C4H16Cl4CuN6 (C2/c): calculated and measured properties

Volume
- calculated, r2SCAN+rVV10: 10.44 Å³/atom
- expt.: 11.14 Å³/atom (293 K, diffraction)